Calculated properties

At the r2SCAN+U level, the (10-11) surface of CuIrO2 (P63/mmc) shows a surface energy of 1.23 J/m2.

At the DFT (r2SCAN) level, NaBa3Ge4 (Pmmn) shows a volume of 31.4 Å³/atom.

At the hybrid DFT (HSE06) level, Li2Nb4O11 (C2/c) shows an energy of formation of -2.66 eV/atom.

According to r2SCAN, against HSE06's band edges, H at an interstitial site in Li2Cu2SiTe3Se (Pnma) has a defect's donor level, below the conduction-band bottom of 1.09 eV, a defect's acceptor level, above the valence-band top of 0.46 eV, a defect's deepest level, from the nearer band edge of 0.46 eV and a formation energy of interstitial H⁺ at the valence-band top of 1.29 eV.

According to r2SCAN+rVV10, Cd9Te7Se2 (F-43m) has an energy of formation of -0.51 eV/atom.

At the r2SCAN+U level, CoOF (Pmn21) shows a volume of 10.5 Å³/atom.

According to HSEsol, Li3TaSe4 (I-43m) has a volume of 19.1 Å³/atom.

At the r2SCAN+U+rVV10 level, CoSeO3·H2O (P21/c) shows a volume of 10.8 Å³/atom.

According to DFT (r2SCAN), the (100) face of ditantalum pentoxide (Ta2O5) (Fm-3m) has an adsorption energy of whole H2 in r2SCAN of -0.10 eV.

According to the study of doping limits (r2SCAN, against HSE06's band edges), Cs2CdSiO4 (I-4) has a n-type doping limit below the conduction-band bottom of 1.66 eV.

According to DFT (r2SCAN), YbGa3 (P63/mmc) has a bulk modulus of 54 GPa.

According to r2SCAN+rVV10, BaSrIr(10-2) surface (P21/m) has a work function of 2.48 eV.

According to DFT (r2SCAN), BaHgSe2 (Pnma) has an energy of formation of -1.34 eV/atom.

According to hybrid DFT (HSE06), Hf3CoIrCuInSb2 (P3m1) has a calculated least direct gap of 1.33 eV and a calculated band gap with spin-orbit coupling of 0.82 eV.

At the DFT (r2SCAN) level, SrLa3Al4O12 (P4/mmm) shows an energy of formation of -3.43 eV/atom.

According to r2SCAN, of the electrons alone, at long wavelengths, Lu3Sc2Ga3O12 garnet has a refractive index of 1.988 and a birefringence of 0.000.

At the r2SCAN+rVV10 level, the (001) face of caesium tellurate (Cs2TeO4) (Pnma) shows an ionization energy of 5.82 eV.

At the DFT (r2SCAN) level, a neutral O-site vacancy in monoclinic strontium monoaluminate (O-rich) shows a defect formation energy of 6.49 eV.

According to hybrid DFT (HSE06), Si2O3Cl2 (R-3) has a calculated least direct gap of 7.33 eV.

At the r2SCAN with independent particles and HSE06's gap, at long wavelengths level, FeGaAlSe4 (I-4) (gap: HSE06, wavelength: 589, thickness: 500) shows a long-wave refractive index by independent particles of 2.31 and a long-wave birefringence by independent particles of 0.011.

At the DFT (r2SCAN) level, Pd2Pt3 (R-3m) shows an energy of formation of -0.01 eV/atom.

At the the study of adsorption in HSE06 (starting from r2SCAN's structures) level, Zr4GaSi7(101) surface (Imm2) shows an adsorption energy of N by HSE06 of -1.17 eV.

At the hybrid DFT (HSE06) level, ZnGa2TeSe3 (P1) shows a calculated least direct gap of 2.19 eV and a calculated band gap with spin-orbit coupling of 2.06 eV.

At the a hybrid's calculation of manganese's light (HSE06 ΔSCF on r2SCAN+U's structure, scaled to measurement) level, diopside (calcium magnesium disilicate) shows an energy of Mn²⁺'s emission of 1.82 eV.

According to RPBE, CsPt4Si4 (I4/m) (remark: on (110)) has a potential of zero charge in RPBE of -1.55 V and a double layer's capacitance in RPBE of 11.6 μF/cm².

At the r2SCAN+rVV10 level, Ba6Ca2As2Te5 (R-3m) shows a net moment of 0.00 μB/atom.

According to DFT (r2SCAN), Fe5Pt4Ge (P4/m) has a largest atomic moment of 3.19 μB, a magnetisation of 1.38 T, a size of the spin polarisation at Fermi level of 37 % and a lead of parallel spins over the best other order of 74 meV per magnetic atom.

According to r2SCAN+D4, V(NH3)O2F (Pc) has a bulk modulus of 33 GPa.

According to DFT (r2SCAN), zirconium monotelluride (ZrTe) (R-3m) (remark: the magnetic order is undecided) has a net moment of 0.14 μB/atom.

According to DFT (r2SCAN), SrAgSn3 (I4mm) has a volume of 28.1 Å³/atom.

According to DFT (r2SCAN), Tl3Nd3WO12 (R3) (remark: 4f moments left out) has a net moment of 0.00 μB/atom.

At the hybrid DFT (HSE06) level, AgAlSiS4 (I-4) shows a volume of 22.4 Å³/atom.